Computed values

Bi₂SnInCu₂Pd₂ [#156], periodic 1/1 multilayer; DFT-PBEsol; average volume per atom: 20.2 A^3/atom
Au [Fm-3m]; PW91; average volume per atom: 18.2 A^3/atom; vs experimental value: volume 16.88 Å³/atom (293 K, diffraction)
ordered CdSi₀.₅Ge₀.₅N₂ [#156], periodic 1/1 multilayer; DFT-PBEsol; ΔHf: 0.01 eV atom⁻¹
Zn2GeSe2S2 [P-42m], 2 + 2 superlattice; DFT (LDA); hole conductivity effective mass (directional harmonic mean): 0.344 m_0
Sn3Si [P-4m2]; PET-MAD-S 1.6 (machine-learned potential); ΔHf: 0.12 eV atom⁻¹
ordered Ga₀.₇₅Al₀.₂₅P₀.₅Sb₀.₅ [#8]; PET-OMat-S (machine-learned potential); Debye temperature from elastic wave velocities: 318.3 K
BN, atomically thin sheet, two monolayers stacked with a 180° twist, nitrogen over hollow sites; hybrid DFT (HSE06) (remark: doubtful: the step to a band edge, which was taken from another method's bands, may not hold here); calculated bandgap: 5.45 eV
MoSSe, atomically thin sheet; hybrid DFT (HSE06) (remark: doubtful); ionization potential (IP): 6.39 eV
Cd2SeSO8 [Amm2], 1 + 1 superlattice; DFT-PBE; electron effective mass m*: 0.41 m_0
SnSiCS, atomically thin sheet; PBE+D3(BJ); cell length a: 3.484 Å; average nearest-neighbour interatomic distance: 2.011 Å; geometric thickness (center to center of the outermost atoms): 3.914 Å
ordered Hf₀.₂₅Zr₀.₇₅N [#65]; DFT (LDA); DOS within ~0.4 eV of EF: 0.330 states/eV per atom
B₄AsPSb₂ [#160], periodic 1/1 multilayer; DFT-PBEsol; density: 5.366 g/cm3; average nearest-neighbour interatomic distance: 2.072 Å; cell length a: 3.499 Å; unit-cell edge length c: 34.38 Å; average distance between As and its 4 nearest neighbours: 2.108 Å; average distance between P and its 4 nearest neighbours: 2.062 Å
ordered Hf₀.₅Zr₀.₅SeTe [#6]; DFT (LDA); DOS within ~0.4 eV of EF: 0.240 states/eV per atom
LaRhAs [I41md]; DFT (r2SCAN); ΔHf: -1.30 eV atom⁻¹
2H-WSSe [P63mc]; hybrid DFT (HSE06); calculated bandgap: 1.35 eV; vs experimental value: WSSe (P3m1): optical gap 1.9 eV (film, 1 layer, 0 K, photoluminescence)
SnS₂, atomically thin sheet, bilayer, 0° twist, S atop S; optB88-vdW; calculated smallest valence-to-conduction band gap at the same k-point: 1.639 eV
CaLaBi [Cmm2], 2 + 2 superlattice; DFT-PBEsol; DOS within ~0.4 eV of EF: 0.810 states/eV per atom
CsCl-type CsBr [Pm-3m]; DFT-PBEsol; calculated bandgap: 4.47 eV; vs experimental value: band gap 7.3 eV (CsCl type, mostly low-temperature values)
ordered Mo₀.₅W₀.₅SSe₀.₇₅Te₀.₂₅ [#6], periodic 1/1 multilayer; rev-vdW-DF2; hole conductivity effective mass (directional harmonic mean): 0.930 m_0
Cr3Si-type HgZr₃; DFT (LDA); average volume per atom: 20.4 A^3/atom; vs experimental value: volume 21.48 Å³/atom (diffraction)
ordered Zn₀.₂₅Cd₀.₂₅Hg₀.₅S [#156], periodic 1/1 multilayer; GLLB-SC; electron effective mass m*: 0.11 m_0
Ag5CuInSn [Pmm2], 1 + 1 superlattice; rSCAN; DOS within ~0.4 eV of EF: 0.277 states/eV per atom
ordered CdTe₀.₂₅S₀.₂₅Se₀.₅ [#156], periodic 1/1 multilayer; MACE-MPA-0 (machine-learned potential); incompressibility: 39 GPa
WSTe, atomically thin sheet, 2L, θ = 180°, S atop W; HSE06@PBE (remark: doubtful: the smearing may have much effect on the result); calculated bandgap: 0.61 eV
ordered In₀.₅Ga₀.₂₅Al₀.₂₅Sb [#115]; PET-MAD-S 1.6 (machine-learned potential); average volume per atom: 32.0 A^3/atom
GaS, atomically thin sheet, two monolayers stacked with a 180° twist, sulfur over hollow sites; DFT (LDA); electron affinity χ: 4.23 eV
ordered Cs₀.₅K₀.₅SnP [#156], periodic 2/2 multilayer; DFT (r2SCAN); hole conductivity effective mass (directional harmonic mean): 0.473 m_0
CdI₂, atomically thin sheet, bilayer, 0° twist, I atop I; HSE06@PBE; calculated smallest valence-to-conduction band gap at the same k-point: 3.449 eV
Bi₂S₃, atomically thin sheet; DFT (LDA); ionization potential (IP): 6.59 eV
MoTe₂, atomically thin sheet, bilayer, 0° twist, Te atop Te; PBE+D3(BJ); bilayer binding energy: 0.347 J/m^2
Cu2AlInO4 [P3m1], 2 + 2 superlattice; DFT-PBE; density: 5.435 g/cm3; average nearest-neighbour interatomic distance: 1.953 Å; cell length a: 3.240 Å; unit-cell edge length c: 22.37 Å; average distance between In and its 4 nearest neighbours: 2.246 Å; average distance between Al and its 4 nearest neighbours: 1.876 Å
NbS₂, atomically thin sheet, 2L, θ = 180°, S atop Nb; DFT (r2SCAN); electron work function: 5.47 eV